DFT results

At the r²SCAN level, Ag5Sr (space group P6/mmm, No. 191) shows a mass per unit volume of 8.02 g/cm3, an energy relative to competing phases of -25 meV/atom, an E_coh per atom of 2.87 eV/atom and a density of states at the Fermi energy of 0.38 per eV per atom. When it is measured, the density is 8.16 g/cm³ (hexagonal).
According to r²SCAN, KDy2NiO5 (space group C2/m) has a V/N of 13.0 Å³/atom.
According to r²SCAN, BeCo2Si (space group Fm-3m, No. 225) has a V/N of 9.4 Å³/atom.
At the r2SCAN+rVV10 level, CaCsP (space group P4/nmm, No. 129) shows a magnetic moment per atom of 0.00 Bohr magnetons per atom.
At the r2SCAN+U level, MoFeBa2O6 (space group I4/mmm, No. 139) shows an energy difference ΔE = E(AFM) − E(FM) with both states in the same structure of -12.8 meV per magnetic atom, a Δ(E_AFM − EFM) per +1% volumetric strain of 0.87 meV per magnetic atom, a volume change on going from antiparallel to parallel spin order of 0.08 %, a FM/AFM ratio of local magnetic moment magnitudes of 1.00, an absolute change in E_AFM − EFM at ΔV/V = +1% of 0.87 meV per magnetic atom and a magnitude of ΔV/V needed to equalise the energies of the two magnetic phases of 14.7 %.
At the r2SCAN+rVV10 level, Ac5SbSe4 (space group C2/m, No. 12) shows a theoretical bandgap energy of 0.00 eV.
At the r²SCAN level, MoHfSi(11-20) surface (space group P-62m, No. 189) shows a specific surface energy of 2.46 J/m².
According to DD-r2SCANH with spin-orbit coupling, ZrTaN3 (space group Pnma) has an excess of the smallest direct bandgap over the fundamental bandgap at the DD-r2SCANH level of 0.00 eV.
At the r²SCAN level, CrTl3O3 (space group P6_3/m, No. 176) shows a V/N of 21.7 Å³/atom.
According to r²SCAN, Tc2Np (space group I4_1/amd, No. 141) has a maximum on-site magnetic moment of 3.17 Bohr magnetons and a Fermi-level spin polarization magnitude of 33 %.
At the r²SCAN level, Fe8TiZr3 (space group R3m, No. 160) shows an enthalpy of formation of -0.20 eV/atom.
At the r²SCAN level, TiRb2F6 (space group P-3m1, No. 164) shows a G of 16 GPa and an elastic modulus of 40 GPa.
At the a test of r2SCAN+U's magnetic order (no splitting calculated) level, CrMnF4 (space group I4_1md, No. 109) shows a HSE06 mean altermagnetic band splitting of 0.000 eV.
At the r²SCAN level, Mo4TaSb4 (space group I4/m, No. 87) shows a magnetic moment per atom of 0.00 Bohr magnetons per atom.
At the r2SCAN, by a search for non-collinear orders level, MnSr2SiF2 (space group P6_3/mmc, No. 194) shows a net magnetisation with non-collinear spins allowed of 0.00 μB per formula unit.
At the r²SCAN level, ThS2 (space group P-62m, No. 189) shows a mass per unit volume of 7.29 g/cm3 and an E_coh per atom of 6.22 eV/atom. Experiment gives ThS2 (Pnma) a density of 7.3 g/cm³ (pycnometry) and a cohesive energy of 6.15 eV per atom (heats of formation).
At the r²SCAN level, NaBaIrH6 (space group F-43m) shows a mass per unit volume of 5.04 g/cm3, an energy relative to competing phases of -28 meV/atom and an E_coh per atom of 3.32 eV/atom.
At the r²SCAN level, MoWTa2C3 (space group R3m, No. 160) (NSP calculation) shows a B0 of 315 GPa.
At the r²SCAN level, barite-type CaSO4 (space group Pnma, No. 62) shows a magnetic moment per atom of 0.00 Bohr magnetons per atom.
According to r²SCAN, MnPdGe (space group Pnma) (remark: the magnetic order is undecided) has a maximum on-site magnetic moment of 3.95 Bohr magnetons, a Js of 0.00 T, a Fermi-level spin polarization magnitude of 0.0 % and an energy gain of the FM state over the most stable alternative spin configuration of -3 meV per magnetic atom. In experiments on MnPdGe (P-62m), the saturation moment per atom is 1.167 μB (powder, 6 K, saturation magnetization).
At the r²SCAN level, K2LiFeO4 (space group C2) shows a theoretical Eg (direct) of 0.80 eV.
At the r2SCAN+rVV10 level, CrScI6 (space group R3, No. 146) shows a maximum on-site magnetic moment of 3.07 Bohr magnetons, a Js of 0.12 T and an energy gain of the FM state over the most stable alternative spin configuration of 2 meV per magnetic atom.
According to r²SCAN, Al2SrO4 (space group P2_1, No. 4) has an enthalpy of formation of -3.32 eV/atom. Measurements on it find a formation enthalpy of -2325 kJ/mol (298 K, Barin's thermochemical tables).
According to a test of r2SCAN+rVV10's magnetic order (no splitting calculated), Nb2CsI7 (space group Fdd2, No. 43) has a HSE06 mean altermagnetic band splitting of 0.000 eV.
According to r²SCAN, chalcopyrite AlLiTe2 has a magnetic moment per atom of 0.00 Bohr magnetons per atom.
At the r²SCAN level, Be3BN3 (space group P6_3/m, No. 176) shows an enthalpy of formation of -1.15 eV/atom.
At the r2SCAN+rVV10 level, RuP3 (space group P-1, No. 2) shows a V/N of 15.2 Å³/atom.
According to r²SCAN, KNOF2 (space group Pnma, No. 62) has a V/N of 15.7 Å³/atom.
According to r²SCAN, Au5Ca6P7 (space group P-62m, No. 189) has a mass per unit volume of 6.38 g/cm3, an energy relative to competing phases of 86 meV/atom, an E_coh per atom of 3.88 eV/atom and a density of states at the Fermi energy of 0.20 per eV per atom.
At the r²SCAN level, UPt2GaSi (space group I4mm) shows a mass per unit volume of 13.58 g/cm3, an energy relative to competing phases of 115 meV/atom, an E_coh per atom of 5.65 eV/atom and a density of states at the Fermi energy of 0.76 per eV per atom.
At the r²SCAN level, IrP3H6 (space group P-31m, No. 162) shows a magnetic moment per atom of 0.00 Bohr magnetons per atom.
According to r²SCAN, Al3CoLa (space group I4mm, No. 107) (NSP calculation) has a B0 of 89 GPa.